Computed values

1. TlK$_{2}$PO$_{4}$ [Imm2, No. 44], -0.75% biaxial strain in the (001) plane: HSE06 lattice parameter a 5.672 angstrom, lattice parameter b 8.123 angstrom, c-axis length 6.091 angstrom, mass density 4.468 g cm⁻³, average nearest-neighbor distance 1.930 angstrom, shortest bond length from O to its first coordination sphere 1.535 angstrom
2. BiIn$_{5}$Ag$_{2}$Ni$_{2}$ [P3m1, No. 156], at 1.5 GPa: r2SCAN lattice parameter a 4.523 angstrom, c-axis length 11.71 angstrom, mass density 8.938 g cm⁻³, average nearest-neighbor distance 2.752 angstrom, shortest bond length from In to its first coordination sphere 2.633 angstrom, distance from indium to the furthest atom in its first coordination sphere 3.466 angstrom
3. AlGa$_{2}$Ni$_{4}$Lu [R$\bar{3}$m, No. 166], +1% biaxial strain in the (10-10) plane: r2SCAN lattice parameter a 4.021 angstrom, c-axis length 23.56 angstrom, mass density 8.623 g cm⁻³, average nearest-neighbor distance 2.424 angstrom, shortest bond length from Ga to its first coordination sphere 2.372 angstrom, distance from gallium to the furthest atom in its first coordination sphere 3.155 angstrom
4. V2WSi6 [C222], -1% uniaxial strain along [001]: r2SCAN lattice parameter a 4.590 angstrom, lattice parameter b 7.923 angstrom, c-axis length 6.304 angstrom, mass density 6.580 g cm⁻³, average nearest-neighbor distance 2.458 angstrom, shortest bond length from W to its first coordination sphere 2.533 angstrom
5. InNiPtMg [F$\bar{4}$3m, No. 216], -1% uniaxial strain along [111]: r2SCAN lattice parameter a 6.292 angstrom, mass density 10.48 g cm⁻³, average nearest-neighbor distance 2.696 angstrom, shortest bond length from Mg to its first coordination sphere 2.691 angstrom, distance from magnesium to the furthest atom in its first coordination sphere 2.736 angstrom, ⟨ε$_{⊥}$⟩ 0.269 %
6. AlPd$_{8}$ [I4/mmm, No. 139], at 3 GPa: r2SCAN lattice parameter a 8.236 angstrom, c-axis length 3.856 angstrom, mass density 11.15 g cm⁻³, average nearest-neighbor distance 2.704 angstrom, shortest bond length from Pd to its first coordination sphere 2.692 angstrom, distance from palladium to the furthest atom in its first coordination sphere 2.804 angstrom
7. Pt$_{4}$ZrS$_{7}$Se$_{3}$ [P3m1, No. 156], -0.8% biaxial strain in the (0001) plane: r2SCAN+rVV10 lattice parameter a 3.591 angstrom, c-axis length 26.92 angstrom, mass density 7.363 g cm⁻³, average nearest-neighbor distance 2.449 angstrom, shortest bond length from S to its first coordination sphere 2.396 angstrom, distance from sulfur to the furthest atom in its first coordination sphere 2.542 angstrom
8. AuCuK$_{2}$Cl$_{6}$ [I4/mmm, No. 139], +1% biaxial strain in the (001) plane: HSE06 lattice parameter a 7.240 angstrom, c-axis length 10.65 angstrom, mass density 3.280 g cm⁻³, average nearest-neighbor distance 2.534 angstrom, shortest bond length from K to its first coordination sphere 3.656 angstrom, distance from potassium to the furthest atom in its first coordination sphere 3.702 angstrom
9. Bi$_{2}$HgAgSr$_{2}$ [P3m1, No. 156], +1.5% biaxial strain in the (0001) plane: r2SCAN lattice parameter a 4.991 angstrom, c-axis length 17.91 angstrom, mass density 7.750 g cm⁻³, average nearest-neighbor distance 3.129 angstrom, shortest bond length from Ag to its first coordination sphere 2.887 angstrom, distance from silver to the furthest atom in its first coordination sphere 2.888 angstrom
10. AlWTiC [P$\bar{6}$m2, No. 187], -1% uniaxial strain along [1-100]: r2SCAN lattice parameter a 2.988 angstrom, c-axis length 13.68 angstrom, mass density 8.447 g cm⁻³, average nearest-neighbor distance 2.273 angstrom, shortest bond length from W to its first coordination sphere 2.119 angstrom, distance from tungsten to the furthest atom in its first coordination sphere 2.127 angstrom
11. LiCuAg3Zn4 [Imm2], +1% biaxial strain in the (010) plane: r2SCAN lattice parameter a 3.997 angstrom, lattice parameter b 8.063 angstrom, c-axis length 8.298 angstrom, mass density 8.141 g cm⁻³, average nearest-neighbor distance 2.615 angstrom, shortest bond length from Li to its first coordination sphere 2.613 angstrom
12. YBa$_{5}$O$_{6}$ [C2/m, No. 12]: PBEsol lattice parameter a 6.571 angstrom, lattice parameter b 11.40 angstrom, c-axis length 6.524 angstrom, mass density 6.283 g cm⁻³, average nearest-neighbor distance 2.484 angstrom, cell angle beta (conventional cell) 109.4 degrees
13. Zn$_{2}$PbCs$_{2}$S$_{4}$ [C2/m, No. 12], +0.8% biaxial strain in the (001) plane: r2SCAN lattice parameter a 16.08 angstrom, lattice parameter b 4.130 angstrom, c-axis length 8.132 angstrom, mass density 4.793 g cm⁻³, average nearest-neighbor distance 2.664 angstrom, shortest bond length from Pb to its first coordination sphere 2.956 angstrom
14. AlCo$_{3}$WMo$_{2}$Ge$_{2}$ [Pm, No. 6]: r2SCAN lattice parameter a 6.179 angstrom, lattice parameter b 3.591 angstrom, c-axis length 6.185 angstrom, mass density 10.11 g cm⁻³, average nearest-neighbor distance 2.423 angstrom, cell angle beta (conventional cell) 119.8 degrees
15. In$_{2}$ZrHf$_{3}$C$_{2}$ [P$\bar{3}$m1, No. 164]: r2SCAN lattice parameter a 3.322 angstrom, c-axis length 29.70 angstrom, mass density 10.30 g cm⁻³, average nearest-neighbor distance 2.486 angstrom
16. Mn3WO6 [R-3]: r2SCAN (remark: not the ground state) lattice parameter a 8.867 angstrom, c-axis length 10.44 angstrom, mass density 6.230 g cm⁻³, average nearest-neighbor distance 1.973 angstrom; vs experimental value: a = 8.893, c = 10.478 Å (diffraction)
17. YPd2Sb [P63/mmc]: r2SCAN lattice parameter a 4.529 angstrom, c-axis length 9.105 angstrom, mass density 8.694 g cm⁻³, average nearest-neighbor distance 2.803 angstrom
18. orthorhombic perovskite cadmium titanium oxide [Pnma, No. 62]: r2SCAN lattice parameter a 5.439 angstrom, lattice parameter b 7.641 angstrom, c-axis length 5.322 angstrom, mass density 6.255 g cm⁻³, average nearest-neighbor distance 2.028 angstrom, shortest bond length from Ti to its first coordination sphere 1.967 angstrom; vs experimental value: a = 5.422, b = 7.62, c = 5.307 Å (295 K, neutron powder diffraction, on the paper's own axes), density 6.5 g/cm³ (orthorhombic, 298 K)
19. WV$_{2}$HfO$_{10}$ [P4, No. 75], at 10 GPa: HSE06 lattice parameter a 6.460 angstrom, c-axis length 3.910 angstrom, mass density 6.352 g cm⁻³, average nearest-neighbor distance 1.725 angstrom
20. Cr$_{6}$ZrGe$_{6}$ [P6/mmm, No. 191], -0.75% uniaxial strain along [0001]: r2SCAN lattice parameter a 5.018 angstrom, c-axis length 8.172 angstrom, mass density 7.817 g cm⁻³, average nearest-neighbor distance 2.532 angstrom, shortest bond length from Zr to its first coordination sphere 2.812 angstrom, distance from zirconium to the furthest atom in its first coordination sphere 3.230 angstrom
21. In$_{2}$Gd [P6/mmm, No. 191]: PBEsol lattice parameter a 4.951 angstrom, c-axis length 3.495 angstrom, mass density 8.660 g cm⁻³, average nearest-neighbor distance 3.022 angstrom
22. Al$_{4}$Cu$_{3}$CoTa$_{4}$ [Amm2, No. 38], at 10 GPa: r2SCAN lattice parameter a 7.893 angstrom, lattice parameter b 4.933 angstrom, c-axis length 8.348 angstrom, mass density 11.05 g cm⁻³, average nearest-neighbor distance 2.501 angstrom, shortest bond length from Co to its first coordination sphere 2.344 angstrom
23. MgAgAlSe3 [Cm], Cm order with 71% unlike pairs: HSE06 lattice parameter a 4.062 angstrom, lattice parameter b 6.031 angstrom, c-axis length 7.183 angstrom, mass density 4.327 g cm⁻³, average nearest-neighbor distance 2.451 angstrom
24. C$_{6}$H$_{4}$BrNO$_{3}$ [P2$_{1}$/c, No. 14], at 3 GPa: HSE06+D3 lattice parameter a 6.604 angstrom, lattice parameter b 10.33 angstrom, c-axis length 9.472 angstrom, mass density 2.329 g cm⁻³, average nearest-neighbor distance 1.214 angstrom, shortest bond length from C to its first coordination sphere 1.074 angstrom
25. Hf4ZrS8Te2 [C2/m], at 0.5 GPa: r2SCAN+D3(BJ) lattice parameter a 22.25 angstrom, lattice parameter b 3.688 angstrom, c-axis length 9.098 angstrom, mass density 6.031 g cm⁻³, average nearest-neighbor distance 2.559 angstrom, shortest bond length from Te to its first coordination sphere 2.858 angstrom
26. SnGe$_{3}$S$_{2}$Te$_{2}$ [R$\bar{3}$m, No. 166]: r2SCAN lattice parameter a 4.102 angstrom, c-axis length 39.89 angstrom, mass density 5.623 g cm⁻³, average nearest-neighbor distance 2.859 angstrom
27. Au3Cu [Pm-3m]: r2SCAN lattice parameter a 4.011 angstrom, mass density 16.84 g cm⁻³, average nearest-neighbor distance 2.836 angstrom, shortest interatomic distance involving Au 2.836 angstrom; vs experimental value: a = 3.985 Å (cP4)
28. SnCu$_{6}$ [R$\bar{3}$m, No. 166], +2.25% biaxial strain in the (10-10) plane: r2SCAN lattice parameter a 4.092 angstrom, c-axis length 18.60 angstrom, mass density 9.024 g cm⁻³, average nearest-neighbor distance 2.478 angstrom, shortest bond length from Sn to its first coordination sphere 2.628 angstrom, distance from tin to the furthest atom in its first coordination sphere 2.672 angstrom
29. CdCu$_{2}$SiTe$_{4}$ [Fmm2, No. 42]: HSE06 lattice parameter a 8.712 angstrom, lattice parameter b 8.716 angstrom, c-axis length 11.90 angstrom, mass density 5.719 g cm⁻³, average nearest-neighbor distance 2.590 angstrom; vs experimental value: CdCu2SiTe4 (stannite, I-42m): density 5.86 g/cm³ (300 K, X-ray)
30. BiIn$_{5}$Au$_{6}$ [R32, No. 155], +3% uniaxial strain along [1-100]: r2SCAN lattice parameter a 7.675 angstrom, c-axis length 16.70 angstrom, mass density 11.81 g cm⁻³, average nearest-neighbor distance 2.802 angstrom, shortest bond length from Bi to its first coordination sphere 2.971 angstrom, distance from bismuth to the furthest atom in its first coordination sphere 3.005 angstrom
31. InCa$_{2}$ [Cmcm, No. 63], at 4.5 GPa: r2SCAN (remark: doubtful: the cell's symmetry or starting geometry may have kept it from a lower structure) lattice parameter a 3.624 angstrom, lattice parameter b 17.95 angstrom, c-axis length 5.304 angstrom, mass density 3.754 g cm⁻³, average nearest-neighbor distance 3.215 angstrom, shortest bond length from In to its first coordination sphere 3.205 angstrom
32. C$_{4}$H$_{6}$N$_{4}$O$_{3}$S$_{2}$ [P$\bar{1}$, No. 2], -1.5% biaxial strain in the (100) plane: r2SCAN+D3(BJ) lattice parameter a 5.330 angstrom, lattice parameter b 8.684 angstrom, c-axis length 9.095 angstrom, mass density 1.877 g cm⁻³, average nearest-neighbor distance 1.223 angstrom, shortest bond length from H to its first coordination sphere 1.021 angstrom; vs experimental value: C4H6N4O3S2 (P-1): a = 5.282, b = 8.929, c = 9.352 Å (single crystal, 100 K, single-crystal X-ray diffraction, on the paper's own axes)